A15 niobium-germanium | SevenNet-l3i5 (machine-learned potential) | volume: 17 Å³/atom; vs experimental value: volume = 17.25 Å³/atom (diffraction)